| crystal | space group | system | theory | remark | result | measured |
|---|---|---|---|---|---|---|
| Sn2Pt2S7Se | P3m1 | - | PBE+D3(BJ) | - | formation energy from the elements -0.5 eV per atom | - |
| ScB$_{2}$N$_{3}$ | R32 | - | SevenNet-0 (machine-learned potential) | doubtful: it includes the strain energy of another functional's geometry | formation energy from the elements -1.0 eV per atom | - |
| ordered Sc$_{0.5}$In$_{0.5}$N | P$\bar{3}$m1 | - | HSE06 | - | calculated VBM–CBM gap 1.8 eV | - |
| ordered Mg$_{0.25}$Cd$_{0.25}$Zn$_{0.5}$S | Pm | - | PBE+SOC | - | cell volume per atom 23 A^3/atom | - |
| NbPtS4 | - | sheet, +2.4% biaxial strain in its plane | PBE | - | average nearest-neighbor distance 2.445 Å; geometric thickness (center to center of the outermost atoms) 2.756 Å; shortest bond length from Nb to its first coordination sphere 2.474 Å; maximum first-shell Nb–neighbour separation r$_{max}$ 2.513 Å | - |
| Ta$_{2}$O$_{5}$ (tantalum pentoxide) | Cmmm | under uniaxial strain of +1.5% in the [001] direction | MACE-MPA-0 (machine-learned potential) | - | total energy per atom referenced to zero strain 5.995 meV per atom; tension-positive uniaxial stress 8.827 GPa | - |
| L11 NiCu | - | uniaxial ε_[1$\bar{1}$00] = -2.4%, ε$_{⊥}$ = 0 | EAM (force field) | - | total energy per atom referenced to zero strain 6.156 meV per atom; tension-positive uniaxial stress -7.520 GPa | - |
| B$_{2}$NP | Cmm2 | pressurized to 4 GPa | GFN1-xTB (tight binding) | - | cell volume per atom 11 A^3/atom | - |
| FeCo$_{3}$Ni$_{3}$Ge | P4mm | - | PBEsol | - | cell volume per atom 11 A^3/atom | - |
| c-boron phosphide | - | uniaxial ε_[110] = -3%, ε$_{⊥}$ = 0 | PBE | - | total energy per atom referenced to zero strain 13.76 meV per atom; tension-positive uniaxial stress -12.81 GPa | - |
| ordered Ba$_{0.5}$Sr$_{0.5}$TiO$_{3}$ | Cm | ε$_{biax}$ = +3% in the (001) plane | PBE | - | maximum first-shell Sr–neighbour separation r$_{max}$ 3.231 Å; relative change in the (001) interplanar spacing -2.924 % | - |
| ordered W$_{0.5}$Mo$_{0.5}$N | P6$_{3}$/mmc | ε$_{biax}$ = +1.5% in the (0001) plane | PBE | without LO-TO splitting | highest phonon wavenumber at q = 0 (without LO–TO splitting) 541 cm-1 | - |
| B1 aluminum nitride | - | - | PBE | - | cell volume per atom 8 A^3/atom | AlN (P63mc): volume = 10.43 Å³/atom (diffraction) |
| K$_{5}$NaTe$_{3}$ | P$\bar{6}$2m | - | PBE+SOC | - | CBM effective mass 0.24 m_e | - |
| BeSO4 | I-4 | - | PBE | - | static dielectric constant 4 | - |
| CoAl$_{3}$ | P4/mmm | - | PBEsol+SOC | - | density of states within about 0.2 eV of the Fermi energy 0.452 states/eV per atom; average Fermi velocity 5.686 10⁵ m/s | - |